Experiment gives Sn3U (Pm-3m) a band gap of 0 eV (a metal, no gap). According to DFT (PBEsol), AuCu3-type Sn3U (remark: not the ground state) has a calculated band gap of 0.0 eV.